Crystal  Space group  Case  Functional  Result  observed
BaCo2Ge2  I4/mmm  double counting: fixed, kelvin: 600  PBEsol+DMFT at 600 K with a fixed double counting  magnetic-ion character at the poorer band edge in DMFT, set to 0 if gapless or if a wide band determines the gap 0.0 %  -
HfTi2NbGe  I4/mmm  -  DFT-r2SCAN  volume 17.8 Å³/atom  -
Rb3MnH5  P6_3/mcm  -  a learned potential, which relaxed it where DFT didn't  MLIP-relaxed volume 18.60 Å³/atom; ML-potential formation energy at its own relaxed geometry -0.053 eV/atom; energy relative to competing phases after MLIP-only relaxation 146 meV per atom  -
Li6SbAs  P-6m2  -  DFT-HSE06  magnetic moment per atom 0.00 Bohr magnetons per atom  -
Sr(OH)2·H2O  Cm  -  r2SCAN+rVV10  formation enthalpy -1.65 eV/atom  Sr(OH)2(H2O) (Pmc21): formation enthalpy -302.3 kcal/mol, or -1.639 eV/atom (298 K)
CuScTe2  P3m1  -  DFT-r2SCAN  magnetic moment per atom 0.00 Bohr magnetons per atom  -
PbSiN2  Pna2_1  -  DFT-r2SCAN  ρ 8.09 g/cm^3; signed distance to the hull of all other phases (positive above) 212 meV per atom; E_coh per atom 4.80 eV/atom  -
calcium iridate  Pnma  -  r2SCAN+rVV10  largest atomic magnetic moment 0.46 μB; μ_0M_s 0.20 T; abs(P(EF)) 80 %; energy by which FM order is favored over the best competing order 6 meV per magnetic atom  CaIrO3 (Cmcm): saturation moment per atom 0.008 μB (polycrystal, 5 K, SQUID magnetometry)
Ho2NiPt7  Pm  -  DFT-r2SCAN  ρ 17.41 g/cm^3; signed distance to the hull of all other phases (positive above) 235 meV per atom; total density of states (TDOS) at EF 0.57 per eV per atom  -
CsSr2ReO6  Pc  -  DFT-r2SCAN  ρ 6.23 g/cm^3; signed distance to the hull of all other phases (positive above) 61 meV per atom; E_coh per atom 5.32 eV/atom  -
Y2Ni2Sn  Immm  -  DFT-PBE  formation enthalpy -0.60 eV/atom  -
Cs2Ge2O3  I2_13  -  r2SCAN+rVV10  volume 22.2 Å³/atom  -